Simulation summary

PET-MAD-S 1.6 (machine-learned potential) predicts that In2AlN2As (space group Imm2, #44) has a volume of 17.3 Å³/atom. SevenNet-0 (machine-learned potential) predicts that PtAgCu2 intermetallic (space group P2/m, #10) has a volume of 14.5 Å³/atom. non-SCC DFTB (tight binding) gives α-cristobalite silica (ε_[001] = +1%, uniaxial) a volume of 13.7 Å³/atom. In experiments on unstrained SiO2 (P41212), the volume is 14.35 Å³/atom (diffraction). PET-OMat-S (machine-learned potential) predicts that SrTiO3 (strontium titanate) (space group P4mm, #99) has a volume of 12.3 Å³/atom. Experimentally, SrTiO3 (Pm-3m) has a volume of 11.91 Å³/atom (diffraction). SevenNet-l3i5 (machine-learned potential) gives rutile manganese(II) fluoride (space group P4_2/mnm, #136) a volume of 13.8 Å³/atom. Experiment gives it a volume of 13.10 Å³/atom (diffraction). DFT (PBEsol) predicts that In4As3Sb (space group Cm, #8) ((001)-plane biaxial strain: +1%) has a volume of 30.1 Å³/atom. DFT (PBEsol) gives titanium chromium nitride (TiCrN2) (space group P-6m2, #187) a volume of 10.1 Å³/atom. DFT-LDA predicts that hafnium tin oxide (Hf3SnO8) (space group P-43m, #215) has a volume of 10.6 Å³/atom. DFT (PBE) predicts that sodium zirconium tungsten sulfide (Na2ZrWS4) (space group P-6m2, #187) ((11-20)-plane biaxial strain: +1%) has a volume of 19.2 Å³/atom. GFN1-xTB (tight binding) gives B8N7Sb (space group Fmm2, #42) a volume of 10.2 Å³/atom. PBE+D3(BJ) gives Pt3Ni2Ge2Si3 (space group Cmmm) (at 16 GPa) a volume of 13.2 Å³/atom. RPBE predicts that Cd5ZnSSe5 (space group Pm, #6) (ε_[010] = +3.6%, uniaxial) has a volume of 29.2 Å³/atom. PET-MAD-S 1.6 (machine-learned potential) gives SiGe (space group Pmma) a volume of 21.4 Å³/atom. r2SCAN meta-GGA gives CuZr (space group Cmcm) a volume of 17.4 Å³/atom. PET-OMat-S (machine-learned potential) predicts that yttrium aluminum nitride (YAl5N6) (space group C2/m, #12) has a volume of 9.6 Å³/atom. PBE+D3(BJ) predicts that rock-salt BaTe (space group Fm-3m) (-3% uniaxial strain along [111]) has a volume of 42.0 Å³/atom. Measurements on unstrained BaTe (Fm-3m) find a volume of 42.62 Å³/atom (diffraction). DFT (PBE) gives YScGaN3 (space group P3m1) a volume of 12.0 Å³/atom. DFT (PBE) predicts that CaMgAsI (space group Pmm2, #25) has a volume of 37.3 Å³/atom. DFT (PBE) gives Ni2SnP (space group Pnma) a volume of 14.8 Å³/atom. DFT (PBE) predicts that cesium titanium phosphide (CsTi2P2) (space group I4/mmm, #139) has a volume of 26.8 Å³/atom. SevenNet-0 (machine-learned potential) gives MnCu3 (space group Cmmm) (-1.5% uniaxial strain along [010]) (remark: not the ground state) a volume of 12.4 Å³/atom. PET-OMat-S (machine-learned potential) predicts that TaVO4 (space group Cmmm) (at 5 GPa) has a volume of 11.3 Å³/atom. PET-MAD-S 1.6 (machine-learned potential) gives yttrium scandium indium nitride (YSc6InN8) (space group C2/m, #12) (at p = 3 GPa) a volume of 11.7 Å³/atom. DFT (PBE) gives GaPb3 intermetallic (space group Fm-3m, #225) a volume of 29.3 Å³/atom. DFT (PBE) predicts that chromium iron nickel carbide (Cr3Fe2NiC) (space group Fd-3m, #227) has a volume of 10.6 Å³/atom. PET-MAD-S 1.6 (machine-learned potential) predicts that orthorhombic magnesium metasilicate perovskite (ε_[100] = +0.75%, uniaxial) has a volume of 8.2 Å³/atom. In the lab, unstrained MgSiO3 (Pnma) shows a volume of 8.13 Å³/atom (diffraction). DFT (PBE) gives TiGeO4 (space group Cmmm, #65) ((100)-plane biaxial strain: +1%) a volume of 10.4 Å³/atom. SevenNet-l3i5+D3(BJ) (machine-learned potential) predicts that Pb2ScSbO6 (space group Amm2) has a volume of 13.6 Å³/atom. PET-OMAD-S (machine-learned potential) predicts that Cd2SnGeO6 (space group R3, #146) has a volume of 11.4 Å³/atom. r²SCAN+D3(BJ) gives AlB3N4 (space group C2/m, #12) (at p = 6 GPa) a volume of 8.6 Å³/atom. DFT (PBE) gives Zr6Co16Si7 G phase a volume of 12.7 Å³/atom. PET-OMAD-S (machine-learned potential) predicts that TlBiI4 (space group Cmmm) has a volume of 46.2 Å³/atom.